Hf₈Co₂MgAg (space group I4/mmm) by PET-OMat-S (machine-learned potential) -> G_VRH 49.15 GPa, E_Hill 127.8 GPa, highest Γ-point phonon frequency of the simulation cell 265.4 cm^-1, mixing enthalpy with respect to P4/mmm Hf₄CoAg and P4/mmm Hf₄CoMg 0.683 meV per atom, Poisson's ratio (Hill) 0.300, polycrystalline longitudinal sound velocity 3.809 km/s
Ga₃AlN₃As (space group P3m1), +1.2% shear deformation between [11̄00] and [112̄0] by r2SCAN -> calculated VBM–CBM gap 0.00 eV
Ni₂PtMn (space group P4/mmm), using the Ni₂PtPd cell parameters by PBEsol (remark: without LO-TO splitting) -> top zone-centre optical mode 243 cm^-1
In₃AlPSb₃ (space group Amm2) by HSE06 -> lowest Γ-point phonon frequency excluding acoustic modes (imaginary reported as negative) 39.00 cm^-1
Hf₂TiN₂ (space group R3̄m), using the Hf₂ZrN₂ cell parameters by r2SCAN -> room-temperature resistivity 90.2 uOhm cm
LaCuTe₂ (space group P4̄2₁m) by PBEsol -> calculated VBM–CBM gap 0.92 eV
Cs2NaInBr3Cl3 (space group Fmm2) by MACE-MPA-0 (machine-learned potential) -> volume 33.9 Å3/atom
Mg₂Zn₃S₅ (space group R3m) by r2SCAN -> calculated VBM–CBM gap 2.94 eV
Pt₂CoAl₃ (space group P4/mmm) by MS0 -> volume 13.2 Å3/atom
Rh₃Sn (space group Pm3̄m) by vdW-DF3-opt2 (remark: doubtful: it includes the strain energy of another functional's geometry) -> formation energy -0.22 eV atom⁻¹
Cs6AgAuO2 (space group P-6m2) by r2SCAN -> lowest Γ-point phonon frequency excluding acoustic modes (imaginary reported as negative) 17.61 cm^-1
Cu3Au-type Pt₃Sn, (001) biaxial strain, ε = +2% by r2SCAN -> volume 16.5 Å3/atom [observed: unstrained Pt3Sn (Pm-3m): volume 16.00 Å³/atom (diffraction)]